With optB88-vdW, we obtain for AlInSb2 (Cm, no. 8) (+1.5% (010) biaxial strain) (remark: doubtful: the gap is so narrow that the bands may be inverted) a hole effective mass (harmonic mean over directions) of 0.061 m_0.

With PW91, we obtain for Sn4Cu3Au (P2/m, no. 10) (+1.5% biaxial strain in (001), no Poisson relaxation) an average DOS within approximately ±0.2 eV of the Fermi level of 0.336 states/eV per atom.

Calculations on In2Sc3N5 (I4/mmm, no. 139) with BLYP (remark: doubtful: it includes the strain energy of another functional's geometry) yield a formation energy from the elements of -1.10 eV atom⁻¹.

With DFT-PBEsol, we obtain for SnCuPd2 (P21/m, no. 11) a crystallographic density Dx of 10.82 g/cm^3, an average nearest-neighbor distance of 2.656 Å, an a-axis lattice constant of 4.943 Å, a b-axis lattice constant of 4.474 Å, a unit-cell parameter c of 5.489 Å and a conventional unit-cell parameter β of 92.72 degrees. Measurements on SnCuPd2 (cabriite, Pmmm) find a density of 11.1 g/cm³.

With r2SCAN+rVV10, we obtain for beta-SnSe (Cmcm) (+1.6% biaxial strain in the (010) plane) a ΔE vs. the undeformed cell of 5.077 meV atom⁻¹ and an average in-plane stress (tensile positive) of 1.889 GPa.

Calculations on Zn3Hg2CdO6 (Cm, no. 8) (-3% (100) biaxial strain) with DFT (LDA) yield a ΔE vs. the undeformed cell of 8.512 meV atom⁻¹ and an average in-plane stress (tensile positive) of -3.282 GPa.

With DFT (r2SCAN), we obtain for VW2CN2 (Cm) (-3% biaxial strain in the (010) plane) an average DOS within approximately ±0.2 eV of the Fermi level of 0.298 states/eV per atom.

With GLLB-SC, we obtain for Y2O3 (R-3c) (-0.75% biaxial strain in the (0001) plane) an electron band mass of 0.49 m_0.

With PET-MAD-S 1.6 (machine-learned potential), we obtain for Al7GaP8 (Pm, no. 6) an elastic-constant Debye temperature TD of 524.3 K.

Calculations on HfTiNb2N4 (P2/m) (+1.5% biaxial strain in the (001) plane) with DFT (LDA) yield a calculated Eg of 0.00 eV.

Calculations on ZrCl4 (P2/c, no. 13) (at 4 GPa) with PBE+D3(BJ) yield an electron band mass of 1.46 m_0.

Calculations on Zn2SiGeN4 (Pc) (+2% biaxial strain in the (001) plane, other dimensions held) with HSE06@PBE yield a calculated direct band gap of 3.905 eV.

Calculations on stishovite (SiO2) with DFT (r2SCAN) yield a static dielectric constant κ of 10.6. Experiment gives SiO2 (amorphous, silica glass) a static permittivity of 3.8 (298 K).

With DFT-PBEsol, we obtain for SnGe2Si3N8 (C2, no. 5) (+2% biaxial strain in (001), no Poisson relaxation) a calculated Eg of 2.00 eV.

Calculations on FeLiPO4 (Pnma, no. 62) with DFT-PBE (remark: not the ground state) yield an average volume per atom of 10.6 Å³/atom. Experimentally, FeLiPO4 (Pnma) has a volume of 10.41 Å³/atom (293 K, diffraction).

With DFT (LDA), we obtain for TiSi2C3 (I-4m2, no. 119) (remark: without LO-TO splitting) a maximum zone-center phonon frequency (no LO-TO splitting) of 835 cm⁻¹.

With SevenNet-0 (machine-learned potential), we obtain for a nanosheet of TlI (under an in-plane biaxial strain of +0.5%) a lowest zone-centre optic mode frequency (negative when imaginary) of 18.00 cm⁻¹.

Calculations on HfAl2BaO6 (P4/mmm, no. 123) with DFT-PBEsol yield a calculated Eg of 2.08 eV.

With MACE-MPA-0 (machine-learned potential), we obtain for NiAs-type CrTe (P63/mmc) (+1% uniaxial strain along [11-20]) a ΔE vs. the undeformed cell of 0.411 meV atom⁻¹ and a uniaxial stress σ (positive in tension) of 0.567 GPa.

With DFT (r2SCAN), we obtain for MgTiO3 (C2/m) (+4.5% biaxial strain in the (001) plane) (remark: without LO-TO splitting) a maximum zone-center phonon frequency (no LO-TO splitting) of 797 cm⁻¹. When unstrained MgTiO3 (R-3) is measured, the highest zone-centre phonon is 714 cm⁻¹ (powder, 293 K, Raman spectroscopy).

With rSCAN, we obtain for ZnMnCd2Te4 (Cm, no. 8) (+3% [100] uniaxial strain) a total magnetic moment per atom of 0.62 μ_B/atom.

With DFT-PBE, we obtain for ZnTa2Si (Pmmm, no. 47) an average DOS within approximately ±0.2 eV of the Fermi level of 0.457 states/eV per atom.

With DFT-PBEsol, we obtain for CuNi3Co4 (Pmmm, no. 47) (+3% [010] uniaxial strain) an average DOS within approximately ±0.2 eV of the Fermi level of 1.103 states/eV per atom, a spin polarization near EF of -71.11 % and a largest atomic spin magnetic moment of 1.713 Bohr magnetons.

Calculations on Bi8Te9 (R-3m, no. 166) with SevenNet-l3i5+D3(BJ) (machine-learned potential) yield an average volume per atom of 33.7 Å³/atom. Measurements on Bi8Te9 (R-3m) find a volume of 34.02 Å³/atom (diffraction).

Calculations on a nanosheet of PbMgO2 with DFT (LDA) (remark: doubtful) yield a lowest zone-centre optic mode frequency (negative when imaginary) of 186.4 cm⁻¹.

Calculations on In6WTi (C2/m, no. 12) with DFT-PBE yield an average DOS within approximately ±0.2 eV of the Fermi level of 0.571 states/eV per atom.

Calculations on Sn3Ge5 (P3m1, no. 156) (-0.5% (0001) biaxial strain) with DFT-PBEsol yield an average volume per atom of 26.9 Å³/atom.

Calculations on ScAlN2 (R-3m) with DFT (LDA) yield an average volume per atom of 9.5 Å³/atom.

Calculations on GaMn3N (P4/mmm, no. 123) (-1.5% (001) biaxial strain) with DFT-PBEsol (remark: not the ground state) yield a (001) out-of-plane strain of 0.706 %.

With DFT-PBE, we obtain for WP (I41md, no. 109) (remark: without LO-TO splitting) a maximum zone-center phonon frequency (no LO-TO splitting) of 443 cm⁻¹.

With vdW-DF, we obtain for SnSiO4 (C2, no. 5) an average volume per atom of 17.2 Å³/atom.

With DFT-PBEsol, we obtain for AgKH2O2 (Pm, no. 6) a formation energy from the elements of -0.91 eV atom⁻¹.